First-principles data

According to Quantum ESPRESSO (PBE, equivalent core), H–Si–Si(O)(O)–OCH3 dimer (strain ε = −0.5%) has a O 1s shift of 0.69 eV and a Si 2p shift of the left atom of 0.44 eV. At the r2SCAN meta-GGA level, tetragonal Ba2ScInO5 (P4/nmm, tetragonal) shows a volume of 16 Å³ per atom. At the r2SCAN meta-GGA level, MgO: MgO with 1 C, 2 O, 1 Ti and 1 H added, and 1 Mg removed, in charge state +1, structure 6dda34 shows an energy from the start of -11.12 eV. According to r2SCAN meta-GGA, orthorhombic LaThAl3 (Cmcm, orthorhombic) (remark: the magnetic order is undecided) has a net moment of 0.1 μB per atom. At the the study of a defect (r2SCAN+rVV10, against HSE06's band edges, with one trapped carrier's self-interaction removed) level, Rb vacancy in RbLiS (P4/nmm) shows a defect's formation energy in mid-gap, under the growth that favours it of -0.21 eV. At the effective-mass theory with HSE06 parameters level, Al-doped Si (2×10¹³ cm⁻³) under +0.315% strain shows a rms radius of 2.49 nm. According to GGA-PBE, the (100) surface of tetragonal Sc3Zr (I4/mmm, tetragonal) has a surface energy of 1.2 J/m². When Li2GeO3 (Cmc21) is measured, the optical gap is 6.0 eV. At the PBE0 level, orthorhombic lithium metagermanate (Cmc2_1, orthorhombic) shows a calculated band gap of 6.5 eV. At the r2SCAN+rVV10 level, the (110) surface of tetragonal PbSn2O6 (P4_2/mnm, tetragonal) shows an ionization potential of 7.6 eV. At the r2SCAN meta-GGA level, tetragonal LiGaSi2N4 (I-4, tetragonal) shows a net moment of 0.0 μB per atom. According to r2SCAN meta-GGA, rhombohedral KBaFe2O6 (R-3m, rhombohedral) has a calculated band gap of 0.7 eV. According to r2SCAN meta-GGA, the (40-1) surface of monoclinic tungsten triboride (C2/m, monoclinic) has a surface energy of 2.3 J/m². At the VASP (PBEsol) level, c-BN with 10^19.2 cm⁻³ of Be incorporated during growth (825 °C, anion share 1, 10^−3.5 bar hydrogen) and a subsequent anneal at 575 °C (remark: hydrogen from H2 or its compound with the anion, whichever gives it the lower chemical potential; in holes, at the solubility limit) shows a log10 of the doping limit per cm³ of 17.12. At the r2SCAN meta-GGA level, orthorhombic CsPbTeF7 (Pmn2_1, orthorhombic) shows a volume of 19 Å³ per atom. At the r2SCAN meta-GGA level, tetragonal Ir5Ga4Sn (I4mm, tetragonal) shows a density of 15.05 g/cm³, a cohesive energy of 5.38 eV/atom and a states at Fermi level of 0.17 per eV per atom. At the PET-MAD (on structures that it relaxed, not DFT) level, the (001) surface of Os2Al2Si (I4/mmm) shows a barrier to splitting gaseous H2 by a learned potential, which relaxed the structures of 0.53 eV. According to r2SCAN meta-GGA, hexagonal CaTc3Co3P4 (P-6m2, hexagonal) has a volume of 13 Å³ per atom. At the r2SCAN+rVV10 level, tetragonal LaZrGe (I4/mmm, tetragonal) shows a volume of 26 Å³ per atom. At the GGA-PBE level, hexagonal CsPt (P6_3/mmc, hexagonal) shows a density of 7.16 g/cm³, a cohesive energy of 3.16 eV/atom and a states at Fermi level of 0.54 per eV per atom. At the HSE06 hybrid DFT level, alpha-cesium hydrogen difluoride shows a calculated least direct gap of 8.67 eV. At the r2SCAN meta-GGA level, orthorhombic IrPd2Zn3 (Cmmm, orthorhombic) shows a density of 12.11 g/cm³, a cohesive energy of 3.79 eV/atom and a states at Fermi level of 0.16 per eV per atom. At the r2SCAN meta-GGA level, the hydrogen interstitial (H_i) in orthorhombic Er2Pt (Pnma, orthorhombic) (remark: 4f moments left out) shows a binding energy of one added H atom of 0.52 eV, a volume that one added H atom takes up of 0.9 Å³ and a change of the cell's net moment with one H atom added of 0.00 μB. At the r2SCAN meta-GGA level, orthorhombic Gd3Pd (Pnma, orthorhombic) shows a volume of 29 Å³ per atom. According to r2SCAN meta-GGA, tetragonal cerium fluorosulfide (P4/nmm, tetragonal) (remark: the magnetic order is undecided) has a largest atomic moment of 0.96 μB, a magnetisation of 0.21 T and a lead of parallel spins over the best other order of 0.0 meV per magnetic atom.